Computed values

Calculations on AlPS2Se2 [No. 1] with DFT-PBEsol yield an average volume per atom of 23.8 Å³ per atom.

With WC, we obtain for 2H-AgAlO2 an average volume per atom of 11.1 Å³ per atom. In experiments on AgAlO2 (P63/mmc), the volume is 11.09 Å³/atom (diffraction).

With GLLB-SC, we obtain for B2CaSe6Sr2 [No. 12] (at the lattice parameters of Ba2CaB2Se6) a hole effective mass (harmonic mean over directions) of 0.753 m0.

Calculations on Y2Ag2Ga3 [C2/m] with DFT (LDA) yield a density of states within about 0.2 eV of the Fermi energy of 0.437 states/eV per atom.

With MACE-MPA-0 (machine-learned potential), we obtain for MgSnHfO4 [Imma] a ΔEf of -2.62 eV/atom.

Calculations on AuPd2V [No. 63] with DFT-PBEsol (remark: not the ground state) yield a density of states within about 0.2 eV of the Fermi energy of 1.151 states/eV per atom, a spin polarization near EF of 67.66 %, a maximum local spin moment of 1.442 μ_B and an E − E(P4/mmm) of 45.52 meV per atom.

Calculations on Mo7Ta [No. 123] (-1.6% uniaxial strain parallel to [110]) with DFT-PBEsol yield a strain energy of 5.179 meV per atom and a σ (uniaxial, tension positive) of -6.627 GPa.

With SCAN+rVV10, we obtain for Al5Mn2Mo [No. 139] a density of states within about 0.2 eV of the Fermi energy of 0.426 states/eV per atom, a spin polarization near EF of 15.58 % and a maximum local spin moment of 2.782 μ_B.

Calculations on Co3Pt2 [No. 164] with EAM (force field) yield a GH of 32.91 GPa, an E_Hill of 93.96 GPa, a C11 of 276.4 GPa, a C12 of 217.8 GPa, a C13 of 164.7 GPa and a C33 of 297.6 GPa.

Calculations on AlC3Cr2Hf2 [No. 194] with DFT-PBEsol yield a net magnetization of 0.38 Bohr magnetons per atom.

With CHGNet 0.3.0 (machine-learned potential), we obtain for AsSe4Tl3Zn [No. 1] (biaxially strained by +1% in the (001) plane) (remark: doubtful: it relaxed to a cell whose proportions differ from the given one's by over 8%) an average volume per atom of 30.3 Å³ per atom.

With DFT-r2SCAN, we obtain for MoSi8W3 [No. 65] an average volume per atom of 13.4 Å³ per atom.

With DFT (LDA), we obtain for AlN [F-43m] (at 3 GPa) (remark: doubtful) a hole effective mass (harmonic mean over directions) of 0.697 m0.

With DFT-r2SCAN, we obtain for GeS2 [No. 137] (under 2 GPa pressure) a hole effective mass (harmonic mean over directions) of 1.119 m0.

With DFT-r2SCAN, we obtain for Br2Cl2CrRb2 [No. 139] (AFM, alternating (110) planes) (remark: doubtful: it includes the strain energy of another functional's geometry) an energy referenced to the state obtained from a ferromagnetic (FM) initial guess of 208.5 meV per Cr atom.

With rev-vdW-DF2, we obtain for HfPt2SSe5 [No. 8] a CBM effective mass of 0.34 m0.

With GW (G0W0@r2SCAN), we obtain for BGaN2 [No. 156] (ε_biax = +2% in the (0001) plane, all other strains zero) a theoretical bandgap energy of 4.86 eV.

Calculations on O4SrW [No. 13] (ε = +3% along [001], all other strain components zero) with mBEEF yield a hole effective mass (harmonic mean over directions) of 2.124 m0.

With DSH, we obtain for F6MgSrZn [No. 149] (biaxially strained by +0.5% in the (0001) plane) a theoretical bandgap energy of 11.85 eV.

With DFT-PBEsol, we obtain for CdHgMgS3 [No. 156] (at the lattice parameters of MgHgZnS3) a wavenumber of the lowest-lying optical phonon at the Brillouin zone centre (negative if imaginary) of 13.54 cm^-1.

With DFT-r2SCAN, we obtain for Heusler GaRu2Ti a lattice parameter along the a axis of 6.067 angstrom, a D_calc of 9.510 g/cm3 and an average nearest-neighbour interatomic distance of 2.627 angstrom.

With BLYP, we obtain for Ca2Ga3Hg4Mg [No. 115] (at the lattice parameters of Ca2MgAu4Ga3) a density of states within about 0.2 eV of the Fermi energy of 0.401 states/eV per atom.

With PET-OMat-S (machine-learned potential), we obtain for GaSe2Y3 [No. 15] a B0 of 62 GPa.

Calculations on AlAs3Ga4Sb2 [No. 44] with DFT-r2SCAN yield a D_calc of 5.100 g/cm3, an average nearest-neighbour interatomic distance of 2.525 angstrom, a lattice parameter along the a axis of 4.151 angstrom, a lattice constant b of 4.154 angstrom, a c lattice constant of 29.23 angstrom and an average of the 4 shortest interatomic distances from the Sb site of 2.616 angstrom.